crystal & symmetry & experiment & theory & result \\
\hline
monoclinic Mg$_{3}$WO$_{6}$ & P2$_{1}$/c & - & r2SCAN & hydrostatic pressure coefficient of the energy gap 11.5 meV/GPa; calculated volume deformation potential of the band gap a$_{V}$ -1.76 eV; calculated rate of change of the minimum vertical gap with the natural logarithm of volume -1.08 eV; bulk modulus 153 GPa \\
β-lithium aluminium hydride & - & - & r2SCAN+rVV10 & hydrostatic pressure coefficient of the energy gap -74.8 meV/GPa; calculated volume deformation potential of the band gap a$_{V}$ 1.93 eV; calculated rate of change of the minimum vertical gap with the natural logarithm of volume 2.06 eV; bulk modulus 25.7 GPa \\
trigonal YCuZnP$_{2}$ & P3m1 & - & r2SCAN & hydrostatic pressure coefficient of the energy gap -24.0 meV/GPa; calculated volume deformation potential of the band gap a$_{V}$ 2.37 eV; calculated rate of change of the minimum vertical gap with the natural logarithm of volume 1.31 eV; bulk modulus 98.8 GPa \\
zinc silicate-V & - & - & r2SCAN & hydrostatic pressure coefficient of the energy gap 28.8 meV/GPa; calculated volume deformation potential of the band gap a$_{V}$ -5.37 eV; calculated rate of change of the minimum vertical gap with the natural logarithm of volume -5.01 eV; bulk modulus 186 GPa \\
tetragonal Cu$_{2}$MnZrS$_{4}$ & I$\bar{4}$2m & - & r2SCAN & hydrostatic pressure coefficient of the energy gap 2.5 meV/GPa; calculated volume deformation potential of the band gap a$_{V}$ -0.18 eV; calculated rate of change of the minimum vertical gap with the natural logarithm of volume -0.18 eV; d ln M/d ln V 0.12; bulk modulus 73.8 GPa \\
orthorhombic Ag$_{2}$(NO$_{3}$)Br & Pnma & - & r2SCAN & hydrostatic pressure coefficient of the energy gap -74.5 meV/GPa; calculated volume deformation potential of the band gap a$_{V}$ 2.91 eV; bulk modulus 39.1 GPa \\
monticellite (CaMgSiO4) & Pnma & bulk modulus = 113 GPa (olivine, single crystal, 300 K, isothermal, K' fixed at 4, natural sample with minor Fe, high-pressure X-ray diffraction) & r2SCAN & hydrostatic pressure coefficient of the energy gap 51.5 meV/GPa; calculated volume deformation potential of the band gap a$_{V}$ -5.65 eV; calculated rate of change of the minimum vertical gap with the natural logarithm of volume -5.65 eV; bulk modulus 110 GPa \\
monoclinic barium metasilicate (BaSiO$_{3}$) & C2/c & - & r2SCAN & hydrostatic pressure coefficient of the energy gap 67.5 meV/GPa; calculated volume deformation potential of the band gap a$_{V}$ -4.52 eV; calculated rate of change of the minimum vertical gap with the natural logarithm of volume -4.62 eV; bulk modulus 67.0 GPa \\
orthorhombic LiAc$_{4}$CuO$_{8}$ & Cmmm & - & r2SCAN & hydrostatic pressure coefficient of the energy gap -17.6 meV/GPa; calculated volume deformation potential of the band gap a$_{V}$ 2.00 eV; calculated rate of change of the minimum vertical gap with the natural logarithm of volume 1.95 eV; bulk modulus 114 GPa \\
triclinic CaNi$_{2}$(P$_{2}$O$_{7}$)$_{2}$ & P1 & - & r2SCAN+U & hydrostatic pressure coefficient of the energy gap 25.4 meV/GPa; calculated volume deformation potential of the band gap a$_{V}$ -1.64 eV; calculated rate of change of the minimum vertical gap with the natural logarithm of volume -1.64 eV; d ln M/d ln V 0.01; bulk modulus 64.7 GPa \\
tetragonal LiCoInF$_{6}$ & P4$_{2}$nm & - & r2SCAN+U & hydrostatic pressure coefficient of the energy gap 7.2 meV/GPa; calculated volume deformation potential of the band gap a$_{V}$ -0.56 eV; calculated rate of change of the minimum vertical gap with the natural logarithm of volume -0.56 eV; d ln M/d ln V -0.01; bulk modulus 76.7 GPa \\
triclinic Ba$_{2}$CuMn(P$_{2}$O$_{7}$)$_{2}$ & P1 & - & r2SCAN+U & hydrostatic pressure coefficient of the energy gap -7.1 meV/GPa; calculated volume deformation potential of the band gap a$_{V}$ 0.38 eV; calculated rate of change of the minimum vertical gap with the natural logarithm of volume 0.37 eV; d ln M/d ln V 0.04; bulk modulus 53.0 GPa \\
rhombohedral K$_{4}$MnBr$_{6}$ & R$\bar{3}$c & - & r2SCAN+U+rVV10 & hydrostatic pressure coefficient of the energy gap 107 meV/GPa; calculated volume deformation potential of the band gap a$_{V}$ -1.99 eV; calculated rate of change of the minimum vertical gap with the natural logarithm of volume 1.06 eV; d ln M/d ln V 0.01; bulk modulus 18.6 GPa \\
monoclinic sodium cuprate(III) (NaCuO$_{2}$) & C2/m & - & r2SCAN & hydrostatic pressure coefficient of the energy gap -5.7 meV/GPa; calculated volume deformation potential of the band gap a$_{V}$ 0.32 eV; calculated rate of change of the minimum vertical gap with the natural logarithm of volume -0.24 eV; bulk modulus 55.2 GPa \\
Lu2Ti4O11 & C2/c & - & r2SCAN & hydrostatic pressure coefficient of the energy gap 10.6 meV/GPa; calculated volume deformation potential of the band gap a$_{V}$ -1.77 eV; calculated rate of change of the minimum vertical gap with the natural logarithm of volume -1.63 eV; bulk modulus 167 GPa \\
NaZnF3 & Pnma & bulk modulus = 64.98 GPa (powder, synchrotron X-ray diffraction in a diamond anvil cell) & r2SCAN & hydrostatic pressure coefficient of the energy gap 34.7 meV/GPa; calculated volume deformation potential of the band gap a$_{V}$ -2.73 eV; calculated rate of change of the minimum vertical gap with the natural logarithm of volume -2.73 eV; bulk modulus 78.6 GPa \\